First-principles data

When Ba₄Ru₃O₁₀ (space group No. 64) is calculated with r2SCAN meta-GGA, the theoretical minimum direct band gap is 0.47 eV.
We ran r²SCANh on ilmenite-type magnesium metastannate and found that its ΔE_f is -2.31 eV/atom.
When CaAlSiH (space group No. 156) is calculated with r²SCAN+rVV10, the volume is 17.2 A^3/atom.
We ran r2SCAN meta-GGA on KNaCrO₄ (space group No. 147) and found that its magnetization M is 0.00 μ_B/atom.
When FeAuI₄ (space group No. 82) is calculated with r2SCAN meta-GGA, the ΔE_f is -0.23 eV/atom.
When GdRh2Si (space group Cmcm) is calculated with r2SCAN meta-GGA, the magnetization M is 0.00 μ_B/atom.
We ran r²SCAN+U on Fe₄SiO₅(PO₄)F (space group No. 31) and found that its volume is 11.4 A^3/atom.
We ran DFT (PBE) on A15 V₃Sn and found that its ρ_calc is 7.38 g cm⁻³, its decomposition energy (negative if stable) is -46 meV per atom, its cohesive energy E_c is 4.89 eV/atom and its D(E_F) is 1.72 per eV per atom.
We ran rev-vdW-DF2 on TlMoBr4 (space group C2) and found that its magnetization M is 0.00 μ_B/atom.
We ran r²SCAN+rVV10 on uranium(V) oxide (U₂O₅) (space group No. 65) and found that its ρ_calc is 7.38 g cm⁻³, its decomposition energy (negative if stable) is 71 meV per atom and its cohesive energy E_c is 7.20 eV/atom. When U2O5 (phase not stated) is measured, the density is 8.33 g/cm³ (X-ray density, X-ray diffraction).
We ran r2SCAN meta-GGA on MgMn₆In₂Ga₂Sn₂ (space group No. 191) and found that its magnetization M is 0.00 μ_B/atom.
We ran r2SCAN meta-GGA on FrBa2NpO6 (space group P-1) (no spin) and found that its ρ_calc is 7.20 g cm⁻³.
When barium iron molybdenum oxide (Ba₂FeMoO₆) (space group No. 186) is calculated with r2SCAN meta-GGA, the theoretical energy gap is 0.31 eV.
We ran r²SCAN+U on Fe₂OF₃ (space group No. 2) and found that its ΔE_f is -2.30 eV/atom.
When thallous selenate (Tl₂SeO₄) (space group No. 164) is calculated with r²SCAN+rVV10, the rigidity modulus is 8 GPa and the elastic modulus is 22 GPa.
We ran DFT (PBE) on Cs₄Ca₄Br₇Cl₅ (space group No. 6) and found that its volume is 35.8 A^3/atom.
When Pb2FeNbO6 (space group Amm2) is calculated with r²SCAN+U, the theoretical minimum direct band gap is 2.37 eV. When PbFe0.5Nb0.5O3 (perovskite, Cm) is measured, the band gap is 2.55 eV (powder, UV-Vis spectroscopy).
We ran r²SCAN+rVV10 on RbNiZn4Sb2 (space group P4/mmm) and found that its magnetization M is 0.00 μ_B/atom.
When Yb3AgIn2 (space group P-3m1) is calculated with r2SCAN meta-GGA, the magnetization M is 0.00 μ_B/atom.
We ran r2SCAN meta-GGA on LiRhBi (space group No. 216) and found that its volume is 20.1 A^3/atom.
When Ba2Co2O5 (space group C2) is calculated with r²SCAN+U, the volume is 15.7 A^3/atom.
When Sr₂SiSe₄ (space group No. 62) is calculated with HSEsol, the theoretical minimum direct band gap is 3.36 eV and the ρ_calc is 3.95 g cm⁻³.
When MnRuO₄ (space group No. 65) is calculated with r2SCAN meta-GGA, the ρ_calc is 6.14 g cm⁻³, the decomposition energy (negative if stable) is 10 meV per atom, the cohesive energy E_c is 5.07 eV/atom and the D(E_F) is 0.28 per eV per atom.
When half-Heusler ZrCoSb (space group No. 216) is calculated with r²SCAN+rVV10, the theoretical energy gap is 1.22 eV.